Calculated properties

When Zr3CN2 (space group P-3m1) (+1% biaxial strain in the (0001) plane) is calculated with DFT-PBEsol, the unit cell dimension a is 3.287 angstrom, the c-axis length is 7.890 angstrom, the density ρ is 7.056 g/cm3, the average nearest-neighbor distance ⟨dNN⟩ is 2.294 angstrom, the smallest first-neighbour distance of zirconium is 2.284 angstrom and the longest Zr bond length in the first coordination shell is 2.340 angstrom.
When a sheet of Mo1 S2 is calculated with DFT-PBE, the calculated VBM–CBM gap is 1.7 eV.
We ran DFT-PBE on K1 La1 O6 Zr2 (space group Amm2, orthorhombic) (at 4 GPa) and found that its unit cell dimension a is 8.320 angstrom, its b is 5.803 angstrom, its c-axis length is 5.842 angstrom, its density ρ is 5.375 g/cm3, its average nearest-neighbor distance ⟨dNN⟩ is 2.187 angstrom and its ⟨d⟩ from the Zr site to its 6 NNs is 2.081 angstrom.
When Al1 O4 Sc1 Zn1 (space group R3m, rhombohedral) is calculated with DFT-PBEsol, the unit cell dimension a is 3.218 angstrom, the c-axis length is 25.27 angstrom, the density ρ is 4.425 g/cm3, the average nearest-neighbor distance ⟨dNN⟩ is 1.926 angstrom, the smallest first-neighbour distance of oxygen is 1.858 angstrom and the longest O bond length in the first coordination shell is 2.128 angstrom.
When scheelite-type KO4I (on the lattice of KO4Br) is calculated with PW91, the conduction-band effective mass is 0.69 m_e.
We ran PBE+D3(BJ) on As1 P1 Pb1 Sn1 (space group R3m, rhombohedral) (on the lattice of PbSnPSb) and found that its average nearest-neighbor distance ⟨dNN⟩ is 2.635 angstrom and its ⟨d⟩ from the As site to its 3 NNs is 2.737 angstrom.
We ran hybrid DFT (HSE06) on a sheet of Ge1 Sb2 Se2 Te2 (+2.25% uniaxial strain along a shortest lattice vector) (remark: doubtful: the step to a band edge, which was taken from another method's bands, may not hold here) and found that its calculated min. direct gap is 1.070 eV.
We ran PET-OMAD-S (machine-learned potential) on Al1 In2 N4 Y1 (space group P3m1, trigonal) (+2.25% biaxial strain in the (0001) plane) and found that its E(ε) − E(0) is 9.458 meV/atom and its mean in-plane stress (negative in compression) is 4.490 GPa.
When a sheet of Nb1 Se2 is calculated with PET-OMAD-S (machine-learned potential), the lowest q = 0 optical phonon frequency ν_opt (minus sign if imaginary) is 127.9 cm⁻¹.
When Ba2 Nb1 O6 Sc1 (space group P4/mmm, tetragonal) is calculated with DFT (r2SCAN), the volume per atom is 14 Å^3/atom.
We ran hybrid DFT (HSE06) on orthorhombic tridymite (SiO2) (space group C2221) (-2% biaxial strain in the (001) plane) and found that its calculated min. direct gap is 7.410 eV. When unstrained SiO2 (P42/mnm) is measured, the optical gap is 8.75 eV (single crystal, 290 K, optical absorption threshold).
We ran DFT (r2SCAN) on Mg4ZrSnO8 (space group P2/m) (+4.5% biaxial strain in the (001) plane, other dimensions held) and found that its conduction-band effective mass is 0.41 m_e.
We ran DFT (LDA) on clausthalite (PbSe) and found that its incompressibility is 59 GPa. Measurements on PbSe (Fm-3m) find a bulk modulus of 54 GPa (clausthalite).
When ilmenite-type ZnGeO3 (space group R-3) (+1% uniaxial strain along [1-100]) is calculated with DFT-PBE, the volume per atom is 10 Å^3/atom.
We ran PBE+D3(BJ) on TiPtSe4 (space group C2/m) and found that its ΔHf is -0.7 eV per atom.
When C2 Hf1 N6 Nb7 (space group Pmm2, orthorhombic) is calculated with revTPSS, the volume per atom is 11 Å^3/atom.
We ran DFT-PBE on a sheet of Ga2Te3 and found that its average DOS within approximately ±0.2 eV of the Fermi level is 0.448 states/eV per atom.
We ran DFT-PBE on marcasite FeS2 (space group Pnnm) (+1.6% uniaxial strain along [001]) and found that its E(ε) − E(0) is 2.660 meV/atom and its uniaxial normal stress (compression negative) is 4.066 GPa.
We ran vdW-DF-C09 on Ni2 Ti1 Zn1 (space group Fm-3m, cubic) and found that its calculated VBM–CBM gap is 0.0 eV.
When ZnSe (space group P4/nmm) is calculated with PBEsol+D3(BJ), the volume per atom is 20 Å^3/atom. Experimentally, ZnSe (F-43m) has a volume of 22.55 Å³/atom (diffraction).
We ran hybrid DFT (HSE06) on HfS2 (space group I-42d) and found that its calculated VBM–CBM gap is 2.8 eV. In experiments on HfS2 (hexagonal), the band gap is 2.0 eV (indirect).
We ran SevenNet-l3i5 (machine-learned potential) on Ti2TaAg3 (space group P4/mmm) and found that its volume per atom is 18 Å^3/atom.
We ran SCAN on zinc-blende InSb (space group F-43m) (remark: without LO-TO splitting) and found that its ω_max(Γ) is 155 cm⁻¹. In the lab, it shows a highest zone-centre phonon of 179.6 cm⁻¹ (zincblende, 300 K, polarized micro-Raman).
We ran DFT-PBEsol on Cu4 Mg1 O5 (space group P63mc, hexagonal) and found that its ΔHf is -0.9 eV per atom.
We ran DFT-PBEsol on La1 Mn3 Si2 (space group P6/mmm, hexagonal) (remark: doubtful) and found that its average DOS within approximately ±0.2 eV of the Fermi level is 0.935 states/eV per atom.
When YScGaN3 (space group I4mm) is calculated with DFT (LDA), the volume per atom is 12 Å^3/atom.
When C1 Sn1 (space group R3m, rhombohedral) (-0.75% biaxial strain in the (0001) plane) is calculated with DFT-PBE, the direction-averaged hole mass mh (harmonic mean) is 0.190 m_e, the E(ε) − E(0) is 1.787 meV/atom and the mean in-plane stress (negative in compression) is -2.371 GPa.
We ran SevenNet-0 (machine-learned potential) on Pd2 Pt1 (space group I4/mmm, tetragonal) (-2% uniaxial strain along [100]) and found that its E(ε) − E(0) is 3.422 meV/atom and its uniaxial normal stress (compression negative) is -3.718 GPa.
When L12 Fe3Ni (space group Pm-3m) is calculated with DFT (r2SCAN), the average DOS within approximately ±0.2 eV of the Fermi level is 1.004 states/eV per atom, the Fermi-surface average of vF is 3.159 10⁵ m/s, the spin polarization around the Fermi energy is -75.30 % and the maximum local spin moment is 2.878 Bohr magnetons.
When Hf1 Pd2 Si4 Ta1 (space group Pm, monoclinic) (+2% biaxial strain in the (100) plane) is calculated with DFT-PBEsol, the average DOS within approximately ±0.2 eV of the Fermi level is 0.306 states/eV per atom.
When a sheet of S1 Se1 Ti1 is calculated with DFT-PBEsol (remark: doubtful), the average DOS within approximately ±0.2 eV of the Fermi level is 0.180 states/eV per atom.
We ran SevenNet-l3i5 (machine-learned potential) on Ge6 Hf1 Si5 (space group C2, monoclinic) and found that its incompressibility is 73 GPa.